Calculated properties

[DFT-PBEsol] BeZnS2 (P3m1), +3% uniaxial strain along [0001]: lattice constant a = 3.574 Å, lattice constant c = 6.137 Å, density = 3.388 g/cm³, mean distance to the nearest neighbour = 2.178 Å, shortest distance from Be to its first shell of neighbours = 2.126 Å, longest distance from Be to its first shell of neighbours = 2.176 Å
[DFT-PBEsol] BeZnSe2 (R3m), +1.5% (0001) biaxial strain: lattice constant a = 3.863 Å, lattice constant c = 18.58 Å, density = 4.819 g/cm³, mean distance to the nearest neighbour = 2.287 Å, shortest distance from Be to its first shell of neighbours = 2.210 Å, longest distance from Be to its first shell of neighbours = 2.324 Å
[rev-vdW-DF2] BN (Fmm2): lattice constant a = 2.514 Å, lattice constant b = 6.597 Å, lattice constant c = 4.348 Å, density = 2.286 g/cm³, mean distance to the nearest neighbour = 1.450 Å, shortest distance from N to its first shell of neighbours = 1.450 Å [lab value: BN (phase not stated): density 2.25 g/cm³ (300 K)]
[DFT-PBEsol] tetragonal LiBO2, +0.75% (001) biaxial strain: lattice constant a = 4.219 Å, lattice constant c = 6.482 Å, density = 2.864 g/cm³, mean distance to the nearest neighbour = 1.606 Å, shortest distance from O to its first shell of neighbours = 1.487 Å, longest distance from O to its first shell of neighbours = 1.487 Å [lab value: unstrained LiBO2 (I-42d): a = 4.196, c = 6.511 Å (X-ray diffraction); unstrained LiBO2 (P21/c): density 2.18 g/cm³]
[DFT-PBEsol] NaI (Fm-3m), under 2 GPa pressure: lattice constant a = 6.201 Å, density = 4.176 g/cm³, mean distance to the nearest neighbour = 3.100 Å, shortest distance from Na to its first shell of neighbours = 3.100 Å, longest distance from Na to its first shell of neighbours = 3.100 Å, change in volume = -8.722 % [lab value: NaI (Fm-3m) at ambient pressure: a = 6.47 Å, density 3.667 g/cm³]
[DFT-PBEsol] Ti2HfCN2 (P3m1): lattice constant a = 3.081 Å, lattice constant c = 7.493 Å, density = 8.473 g/cm³, mean distance to the nearest neighbour = 2.151 Å
[DFT-PBEsol] MgZn2O3 (I-4m2): lattice constant a = 3.242 Å, lattice constant c = 13.52 Å, density = 4.744 g/cm³, mean distance to the nearest neighbour = 1.972 Å, shortest distance from Zn to its first shell of neighbours = 1.977 Å, longest distance from Zn to its first shell of neighbours = 1.980 Å
[DFT-PBEsol] ScInN2 (P4/mmm), under 3 GPa pressure: lattice constant a = 3.205 Å, lattice constant c = 4.582 Å, density = 6.627 g/cm³, mean distance to the nearest neighbour = 2.266 Å, shortest distance from N to its first shell of neighbours = 2.266 Å, longest distance from N to its first shell of neighbours = 2.291 Å
[DFT-PBEsol] Na3As-type Li3P: lattice constant a = 4.201 Å, lattice constant c = 7.505 Å, density = 1.500 g/cm³, mean distance to the nearest neighbour = 2.458 Å, longest distance from P to its first shell of neighbours = 2.726 Å [lab value: a = 4.273, c = 7.595 Å (Na3As type), density 1.43 g/cm³ (Na3As type, 298 K)]
[DFT-PBEsol] face-centered cubic Pd, under 5 GPa pressure: lattice constant a = 3.845 Å, density = 12.43 g/cm³, mean distance to the nearest neighbour = 2.719 Å, shortest distance from Pd to its first shell of neighbours = 2.719 Å, longest distance from Pd to its first shell of neighbours = 2.719 Å, change in volume = -2.273 % [lab value: Pd (cubic, Fm-3m) at ambient pressure: a = 3.89 Å, density 12 g/cm³ (293 K)]
[DFT-PBEsol] B2 MgAu (Pm-3m): lattice constant a = 3.256 Å, density = 10.65 g/cm³, mean distance to the nearest neighbour = 2.820 Å, mean distance from Au to its 8 nearest neighbours = 2.820 Å [lab value: a = 3.266 Å (CsCl type (B2))]
[DFT-PBEsol] RuO2 (P42/mnm), +2% biaxial strain in the (001) plane: lattice constant a = 4.555 Å, lattice constant c = 3.044 Å, density = 6.997 g/cm³, mean distance to the nearest neighbour = 1.958 Å, shortest distance from Ru to its first shell of neighbours = 1.958 Å, longest distance from Ru to its first shell of neighbours = 1.978 Å [lab value: unstrained RuO2 (tetragonal, P42/mnm): a = 4.51, c = 3.11 Å, density 6.97 g/cm³ (relative density)]
[DFT-r2SCAN] W2Al3 (I4/mmm): lattice constant a = 3.337 Å, lattice constant c = 13.76 Å, density = 9.725 g/cm³, mean distance to the nearest neighbour = 2.639 Å
[DFT-PBEsol] delta-TiH2 (Fm-3m), at 6 GPa: lattice constant a = 4.323 Å, density = 4.102 g/cm³, mean distance to the nearest neighbour = 1.872 Å, shortest distance from H to its first shell of neighbours = 1.872 Å, longest distance from H to its first shell of neighbours = 1.872 Å, change in volume = -3.618 % [lab value: TiH2 (Fm-3m) at ambient pressure: a = 4.454 Å (high-temperature form, above 37 C); TiH2 (fcc, Fm-3m) at ambient pressure: density 3.75 g/cm³]
[DFT-PBEsol] Hf2N2S (P-3m1), under 6 GPa pressure: lattice constant a = 3.522 Å, lattice constant c = 6.260 Å, density = 10.30 g/cm³, mean distance to the nearest neighbour = 2.213 Å, shortest distance from S to its first shell of neighbours = 2.741 Å, longest distance from S to its first shell of neighbours = 3.055 Å
[DFT-PBEsol] B1 ScP: lattice constant a = 5.248 Å, density = 3.490 g/cm³, mean distance to the nearest neighbour = 2.624 Å, mean distance from P to its 6 nearest neighbours = 2.624 Å [lab value: a = 5.312 Å (X-ray diffraction), density 3.364 g/cm³ (X-ray)]
[DFT-PBEsol] α-Li2O, under 2 GPa pressure: lattice constant a = 4.551 Å, density = 2.106 g/cm³, mean distance to the nearest neighbour = 1.971 Å, shortest distance from Li to its first shell of neighbours = 1.971 Å, longest distance from Li to its first shell of neighbours = 1.971 Å, change in volume = -2.242 % [lab value: Li2O (Fm-3m) at ambient pressure: density 2013 kg/m³ (298 K); Li2O (anti-fluorite, Fm-3m) at ambient pressure: a = 4.611 Å (298 K)]
[DFT-PBEsol] lonsdaleite Ge, under 1.5 GPa pressure: lattice constant a = 3.969 Å, lattice constant c = 6.534 Å, density = 5.410 g/cm³, mean distance to the nearest neighbour = 2.434 Å, shortest distance from Ge to its first shell of neighbours = 2.434 Å, longest distance from Ge to its first shell of neighbours = 2.447 Å [lab value: Ge (P63/mmc): a = 3.986, c = 6.577 Å (nanostructure, synchrotron X-ray diffraction); Ge (cubic, Fd-3m) at ambient pressure: density 5.323 g/cm³ (298 K)]
[DFT-PBEsol] cubic BAs: lattice constant a = 4.769 Å, density = 5.252 g/cm³, mean distance to the nearest neighbour = 2.065 Å, shortest distance from B to its first shell of neighbours = 2.065 Å, longest distance from B to its first shell of neighbours = 2.065 Å [lab value: a = 4.777 Å, density 5.22 g/cm³ (zincblende, 300 K)]
[DFT-PBEsol] InAlN2 (R3m), +1.5% biaxial strain in the (0001) plane: lattice constant a = 3.350 Å, lattice constant c = 16.28 Å, density = 5.344 g/cm³, mean distance to the nearest neighbour = 1.963 Å, shortest distance from N to its first shell of neighbours = 1.866 Å, longest distance from N to its first shell of neighbours = 2.180 Å
[DFT-PBEsol] BaS3 (P-42_1m), -1% (110) biaxial strain: lattice constant a = 6.787 Å, lattice constant c = 4.068 Å, density = 4.139 g/cm³, mean distance to the nearest neighbour = 2.353 Å, shortest distance from Ba to its first shell of neighbours = 3.169 Å, longest distance from Ba to its first shell of neighbours = 3.498 Å [lab value: unstrained BaS3 (P-421m): a = 6.871, c = 4.168 Å (single crystal, X-ray diffraction), density 3.94 g/cm³ (single crystal, X-ray density, X-ray diffraction)]
[DFT-PBEsol] HfCo2Si2 (I4/mmm): lattice constant a = 3.689 Å, lattice constant c = 9.523 Å, density = 9.034 g/cm³, mean distance to the nearest neighbour = 2.342 Å, mean distance from Hf to its 16 nearest neighbours = 2.932 Å
[DFT-PBEsol] gamma-TiAl (P4/mmm), +3% (001) biaxial strain: lattice constant a = 2.882 Å, lattice constant c = 3.889 Å, density = 3.849 g/cm³, mean distance to the nearest neighbour = 2.817 Å, shortest distance from Ti to its first shell of neighbours = 2.817 Å, longest distance from Ti to its first shell of neighbours = 2.882 Å [lab value: TiAl (tetragonal P4/mmm): a = 2.831, c = 4.067 Å (phase in multiphase Ta-doped Ti-Al alloy, XRD Rietveld refinement); unstrained TiAl (γ, L1_0, P4/mmm): density 3.837 g/cm³]
[DFT-PBEsol] rock-salt HfC (Fm-3m): lattice constant a = 4.605 Å, density = 12.96 g/cm³, mean distance to the nearest neighbour = 2.303 Å, mean distance from C to its 6 nearest neighbours = 2.303 Å [lab value: a = 4.638 Å (fcc), density 12.67 g/cm³ (NaCl type, X-ray density)]
[DFT-PBEsol] alpha-quartz SiO2 (P3_121), +1.2% uniaxial strain parallel to [0001]: lattice constant a = 4.954 Å, lattice constant c = 5.519 Å, density = 2.551 g/cm³, mean distance to the nearest neighbour = 1.621 Å, shortest distance from Si to its first shell of neighbours = 1.621 Å, longest distance from Si to its first shell of neighbours = 1.625 Å [lab value: unstrained SiO2 (quartz, P3121): a = 4.913, c = 5.405 Å (298 K), density 2.66 g/cm³ (specific gravity)]
[DFT-PBEsol] K (Im-3m) (remark: doubtful): lattice constant a = 5.210 Å, mean distance to the nearest neighbour = 4.512 Å, shortest distance from K to its first shell of neighbours = 4.512 Å, longest distance from K to its first shell of neighbours = 4.512 Å [lab value: a = 5.33 Å (bcc)]
[DFT-PBEsol] Li2PtGa (F-43m): lattice constant a = 5.988 Å, density = 8.621 g/cm³, mean distance to the nearest neighbour = 2.593 Å [lab value: a = 6.069 Å (diffraction)]
[DFT-PBEsol] bcc V, under 8 GPa pressure: lattice constant a = 2.922 Å, density = 6.782 g/cm³, mean distance to the nearest neighbour = 2.530 Å, shortest distance from V to its first shell of neighbours = 2.530 Å, longest distance from V to its first shell of neighbours = 2.530 Å, change in volume = -3.741 % [lab value: V (Im-3m) at ambient pressure: density 6 g/cm³ (298 K); V (bcc, Im-3m) at ambient pressure: a = 3.039 Å (298 K)]
[DFT-PBEsol] rock-salt NbC, under 7.5 GPa pressure: lattice constant a = 4.415 Å, density = 8.097 g/cm³, mean distance to the nearest neighbour = 2.208 Å, shortest distance from C to its first shell of neighbours = 2.208 Å, longest distance from C to its first shell of neighbours = 2.208 Å, change in volume = -2.211 % [lab value: NbC (cubic, Fm-3m) at ambient pressure: density 7.82 g/cm³ (298 K); NbC (γ, fcc (rock-salt), Fm-3m) at ambient pressure: a = 4.461 Å]
[DFT-PBEsol] zinc-blende CdS (F-43m): lattice constant a = 5.835 Å, density = 4.831 g/cm³, mean distance to the nearest neighbour = 2.526 Å, shortest distance from Cd to another atom = 2.526 Å [lab value: a = 5.81 Å (cubic), density 4.82 g/cm³ (cubic)]
[DFT-PBEsol] AlB2-type LuB2 (P6/mmm): lattice constant a = 3.212 Å, lattice constant c = 3.647 Å, density = 10.02 g/cm³, mean distance to the nearest neighbour = 2.103 Å [lab value: a = 3.244, c = 3.706 Å (diffraction), density 9.76 g/cm³ (hexagonal)]
[DFT-PBEsol] C15 LaPt2: lattice constant a = 7.747 Å, density = 15.12 g/cm³, mean distance to the nearest neighbour = 2.897 Å [lab value: a = 7.776 Å (C15)]